{"compound": "Ru2Al3", "space_group": "I4/mmm", "method": "r²SCAN", "total magnetic moment per atom [Bohr magnetons per atom]": 0.00}
{"compound": "3C-SiC voltage-blocking layer 20 µm thick with a dopant concentration of 7·10¹⁵ cm⁻³", "method": "PBE bands corrected to HSE06 with PBE electron-phonon scattering, in energy-diffusion and device equations", "electrical breakdown voltage [V]": 622, "peak electric field at breakdown [MV/cm]": 1.23}
{"compound": "CoB", "space_group": "Pnma", "method": "r²SCAN", "volume per atom [A^3/atom]": 7.5, "experimental value": "volume 7.86 Å³/atom (diffraction)"}
{"compound": "cristobalite-type BAsO4", "method": "r²SCAN", "density [g/cm³]": 3.63, "E_hull (compound itself excluded from the hull) [meV/atom]": -50, "cohesion energy [eV/atom]": 5.18, "experimental value": "density 3.64 g/cm³ (tetragonal, 298 K)"}
{"compound": "Ca4Sb2BrCl", "space_group": "I-4m2", "method": "r²SCAN", "heat of formation [eV/atom]": -1.71}
{"compound": "CuZn", "space_group": "P4/nmm", "method": "r²SCAN", "density [g/cm³]": 8.55, "E_hull (compound itself excluded from the hull) [meV/atom]": 38, "cohesion energy [eV/atom]": 2.74, "Fermi-level density of states [per eV per atom]": 0.28, "experimental value": "CuZn (zhanghengite, Pm-3m): density 8.32 g/cm³ (calculated from X-ray cell)"}
{"compound": "half-Heusler TiRuSb", "space_group": "F-43m", "method": "r²SCAN", "total magnetic moment per atom [Bohr magnetons per atom]": 0.29}
{"compound": "GaSb doped to 10^20.05 cm⁻³ with zinc, grown at 600 °C in 10^−1 bar of hydrogen with the anion chemical potential a fraction 0.2 of the way from the anion-poor to the anion-rich limit, and subsequently annealed at 400 °C", "method": "VASP (PBEsol with hybrid band edges)", "log₁₀ of the hole density in cm⁻³": 20.05, "acceptor energy level [eV]": 0.0107, "log10 of the compensating charge concentration in cm⁻³": 16.93, "log₁₀ of the solubility C_sol in cm⁻³": 20.09, "dopant supersaturation [eV]": -0.0215}
{"compound": "ErNi2Si2", "space_group": "P4/nmm", "system": "(112) surface", "method": "learned potential, on a structure that it relaxed and DFT didn't", "H adsorption energy from a machine-learned potential (geometry optimized with that potential, not DFT) [eV]": -0.61, "N adsorption energy from a machine-learned potential (geometry optimized with that potential, not DFT) [eV]": -0.53, "ΔΔE_ads(H − N) with both relaxation and energies from a machine-learning interatomic potential and no DFT relaxation [eV]": -0.07}
{"compound": "AcPt3S4", "space_group": "Pm-3n", "system": "(110) surface", "method": "r²SCAN+rVV10", "specific surface energy [J/m2]": 0.95}
{"compound": "Li2TeO4", "space_group": "C2/c", "method": "r²SCAN", "heat of formation [eV/atom]": -1.68}
{"compound": "H in Hf-doped W (100 ppm Hf, 315 °C)", "method": "PBE", "binding energy at the trapping site [eV]": 0.239}
{"compound": "KVO2(TeO3)", "space_group": "Pna2_1", "method": "r²SCAN", "density [g/cm³]": 4.04, "E_hull (compound itself excluded from the hull) [meV/atom]": 14, "cohesion energy [eV/atom]": 4.74}
{"compound": "Fe2TiSi (331)", "space_group": "Fm-3m", "system": "no spin", "method": "r²SCAN", "workfunction [eV]": 4.08}
{"compound": "K2LiP (0001)", "space_group": "P6_3/mmc", "method": "r²SCAN+rVV10", "semilocal ionisation potential IP = E_vac − E_V [eV]": 1.72, "electron affinity (semilocal DFT) [eV]": 0.63}
{"compound": "SrLaSbTe", "space_group": "P4/mmm", "method": "r²SCAN+rVV10", "heat of formation [eV/atom]": -1.73}
{"compound": "RbNaMg2H6", "space_group": "Fm-3m", "method": "r²SCAN", "volume per atom [A^3/atom]": 12.5}
{"compound": "W5Si3 (100)", "space_group": "I4/mcm", "method": "r²SCAN", "workfunction [eV]": 4.30}
{"compound": "Sr2SiS4", "space_group": "P2_1/m", "method": "HSE06", "computed minimum vertical gap between the valence and conduction bands [eV]": 4.17, "experimental value": "optical gap 4.35 eV (roughly, the onset of absorption, at an unstated temperature, by diffuse reflectance, on a powder)"}
{"compound": "NaYSi2N4", "space_group": "I-4", "method": "r²SCAN", "computed band gap [eV]": 4.23}
{"compound": "Mg2Pt2BiSb (112)", "space_group": "I-42d", "method": "RPBE", "hydrogen adsorption energy calculated with the RPBE functional [eV]": -0.30, "energy of adsorption of CH3 (GGA-RPBE) [eV]": 0.64, "RPBE adsorption energy of H relative to that of CH3 [eV]": -0.94}
{"compound": "Pb3Br2F4", "space_group": "I4/mmm", "method": "r²SCAN+rVV10", "total magnetic moment per atom [Bohr magnetons per atom]": 0.00}
{"compound": "La3Lu5Ni8", "space_group": "Pm-3m", "system": "(110) surface, no spin", "method": "r²SCAN", "specific surface energy [J/m2]": 1.00}
{"compound": "Ho2LuNi2", "space_group": "P4/mbm", "method": "r²SCAN", "volume per atom [A^3/atom]": 20.9}
{"compound": "Cs5GdO4", "space_group": "I-4", "method": "r²SCAN", "density [g/cm³]": 4.32, "E_hull (compound itself excluded from the hull) [meV/atom]": 64, "cohesion energy [eV/atom]": 3.61}
{"compound": "(MeS)4Si precursor at 250 °C", "method": "B3LYP-D3(BJ) energies with OrbMol vibrations in transition-state theory", "common logarithm of the selectivity for the oxide surface": -1.49}
{"compound": "Ca2PdF6", "space_group": "Cmce", "method": "r²SCAN+rVV10", "heat of formation [eV/atom]": -3.32}
{"compound": "Ni3CdN", "space_group": "Pm-3m", "method": "r²SCAN+rVV10", "heat of formation [eV/atom]": -0.13}
{"compound": "FeOCl-type ZrNI", "method": "vdW-DF3-opt2", "heat of formation [eV/atom]": -1.53}
{"compound": "Co5Ni26Si12", "space_group": "P321", "method": "r²SCAN", "remark": "the magnetic order is undecided", "highest magnetic moment on any atom [Bohr magnetons]": 1.49, "magnetisation μ_0M [T]": 0.20, "abs(P(E_F)) [%]": 8}
{"compound": "LiPaO3", "space_group": "Cmcm", "method": "r²SCAN+rVV10", "heat of formation [eV/atom]": -3.45}
{"compound": "ThTe2I2", "space_group": "C2/m", "method": "vdW-DF3-opt2", "volume per atom [A^3/atom]": 39.0, "experimental value": "volume 39.44 Å³/atom (diffraction)"}